Calculated properties

PBEsol+DMFT at 1200 K, paramagnetic predicts that monoclinic Nd2NiRuO6 (P2_1/c) (double counting: following, kelvin: 1200) (remark: 4f levels left out; 4f moments left out) has a DMFT spectral gap in the paramagnetic state of 0.7 eV, a largest persistent on-site moment along one axis in the paramagnetic DMFT solution of 1.8 Bohr magnetons and a largest equal-time local moment ⟨m_z²⟩^(1/2) from dynamical mean-field theory (DMFT) of 2.03 Bohr magnetons.
PBEsol+DMFT at 600 K with a fixed double counting, paramagnetic gives tetragonal Fe$_3$Ir$_3$Ga$_2$ (I-42d, tetragonal) a DMFT spectral gap in the paramagnetic state of 0.0 eV, a largest equal-time local moment ⟨m_z²⟩^(1/2) from dynamical mean-field theory (DMFT) of 2.90 Bohr magnetons and a largest persistent on-site moment along one axis in the paramagnetic DMFT solution of 2.7 Bohr magnetons.
PBEsol+DMFT at 600 K with a fixed double counting, paramagnetic gives hexagonal BaCo$_2$Al$_9$ (P6/mmm, hexagonal) (double counting: fixed, kelvin: 600) a DMFT spectral gap in the paramagnetic state of 0.0 eV, a mass renormalisation factor within DMFT of 1.1, a Sommerfeld parameter γ per f.u. in dynamical mean-field theory (DMFT) of 4.5 mJ/(mol K²), a largest persistent on-site moment along one axis in the paramagnetic DMFT solution of 0.0 Bohr magnetons and a largest equal-time local moment ⟨m_z²⟩^(1/2) from dynamical mean-field theory (DMFT) of 1.29 Bohr magnetons. In the lab, BaCo2Al9 (hexagonal BaFe2Al9 type, P6/mmm) shows a band gap of 0 eV (metallic, no gap).
PBEsol+DMFT at 600 K, paramagnetic gives LaMnI (P-3m1) (double counting: following, kelvin: 600) a DMFT spectral gap in the paramagnetic state of 0.0 eV, a largest persistent on-site moment along one axis in the paramagnetic DMFT solution of 4.2 Bohr magnetons and a largest equal-time local moment ⟨m_z²⟩^(1/2) from dynamical mean-field theory (DMFT) of 4.31 Bohr magnetons.
PBEsol+DMFT at 600 K with a fixed double counting, paramagnetic predicts that orthorhombic Ti$_3$SbN (Cmcm, orthorhombic) has a DMFT spectral gap in the paramagnetic state of 0.0 eV, a mass renormalisation factor within DMFT of 1.2, a Sommerfeld parameter γ per f.u. in dynamical mean-field theory (DMFT) of 12.6 mJ/(mol K²), a largest equal-time local moment ⟨m_z²⟩^(1/2) from dynamical mean-field theory (DMFT) of 1.62 Bohr magnetons and a largest persistent on-site moment along one axis in the paramagnetic DMFT solution of 0.2 Bohr magnetons.
PBEsol+DMFT at 600 K with a fixed double counting, paramagnetic predicts that tetragonal TiCrAs (I4/mmm, tetragonal) (double counting: fixed, kelvin: 600) has a DMFT spectral gap in the paramagnetic state of 0.0 eV, a mass renormalisation factor within DMFT of 2.3, a Sommerfeld parameter γ per f.u. in dynamical mean-field theory (DMFT) of 26.9 mJ/(mol K²), a largest persistent on-site moment along one axis in the paramagnetic DMFT solution of 1.4 Bohr magnetons and a largest equal-time local moment ⟨m_z²⟩^(1/2) from dynamical mean-field theory (DMFT) of 2.43 Bohr magnetons.
PBEsol+DMFT at 600 K, paramagnetic predicts that Li2RhO3 (C2/m) (double counting: following, kelvin: 600) has a DMFT spectral gap in the paramagnetic state of 0.0 eV, a mass renormalisation factor within DMFT of 1.8, a Sommerfeld parameter γ per f.u. in dynamical mean-field theory (DMFT) of 30.2 mJ/(mol K²), a largest persistent on-site moment along one axis in the paramagnetic DMFT solution of 0.6 Bohr magnetons and a largest equal-time local moment ⟨m_z²⟩^(1/2) from dynamical mean-field theory (DMFT) of 1.40 Bohr magnetons.
PBEsol+DMFT at 600 K with U = 5.1 eV and a fixed double counting, paramagnetic gives LiV3S6 (P-1) (u: 5.1, double counting: fixed, kelvin: 600) a DMFT spectral gap in the paramagnetic state of 0.0 eV, a mass renormalisation factor within DMFT of 1.8, a Sommerfeld parameter γ per f.u. in dynamical mean-field theory (DMFT) of 46.8 mJ/(mol K²), a largest persistent on-site moment along one axis in the paramagnetic DMFT solution of 0.8 Bohr magnetons and a largest equal-time local moment ⟨m_z²⟩^(1/2) from dynamical mean-field theory (DMFT) of 1.95 Bohr magnetons.